First-principles data

Compound, Space group, Case, expt., Method, Remark, Result
rhombohedral Sn2LiAs2, "R-3m, no. 166", -, -, vdW-DF2, -, volume 27.6 Å³/atom
anosovite-type tantalum(V) nitride, -, -, volume 12.73 Å³/atom (diffraction), BLYP, -, volume 13.4 Å³/atom
Pb5Ge3O11, P3, -, volume 16.76 Å³/atom (diffraction), rVV10, -, volume 17.6 Å³/atom
tetragonal MnPb2O4, "P-421c, no. 114", DFT+U geometry obtained with the r2SCAN functional, -, HISS, -, calculated band gap 2.86 eV
monoclinic barium azide (Ba(N3)2), "P21/m, no. 11", -, -, r²SCAN+rVV10, -, cohesive energy 4.72 eV per atom
gamma-silicon nitride, -, -, "band gap 4.8 eV (cubic spinel, powder, soft X-ray absorption and emission spectroscopy)", MS2, -, calculated band gap 3.86 eV
2H-molybdenum diselenide, "P63/mmc, no. 194", -, "formation enthalpy -234.4 kJ/mol (298 K, fluorine combustion calorimetry)", HSE06, -, formation energy -0.76 eV/atom
antiferroelectric potassium cyanide, -, -, KCN (Fm-3m): formation enthalpy -113 kJ/mol (298 K), "BEEF-vdW, with its ensemble's spread", -, formation energy -0.40 eV/atom
hexagonal Al5Co2, "P63/mmc, no. 194", -, volume 13.67 Å³/atom (diffraction), MS2, -, volume 13.5 Å³/atom
perovskite KZnF3, Pm-3m, on the r2SCAN+D4 structure, refractive index 1.53 (at 589 nm), r2SCAN, "of the electrons alone, at long wavelengths", refractive index 1.51; birefringence 0.000
CdCl2-type cobalt chloride, -, -, -, revPBE+D3, D3 may have made this false, static dielectric constant 8.4
hexagonal WC, P-6m2, -, "C33 972 GPa (single crystal), C44 328 GPa (single crystal, ultrasonic pulse-echo)", RPBE, -, elastic constant C33 920 GPa; elastic constant C44 292 GPa; elastic constant C66 229 GPa
Ti3GeC2 MAX phase, -, -, -, r2SCAN, -, elastic constant C33 351 GPa; elastic constant C44 139 GPa; elastic constant C66 140 GPa
cubic europium iron garnet (Eu3Fe5O12), "Ia-3d, no. 230", -, -, RPBE, -, formation energy -1.81 eV/atom
Cr23C6, Fm-3m, -, -, optB86b-vdW, -, spin moment of Cr 0.00 μB
Rh2VSn, I4/mmm, -, volume 15.04 Å³/atom (diffraction), revPBE+D3, -, volume 14.6 Å³/atom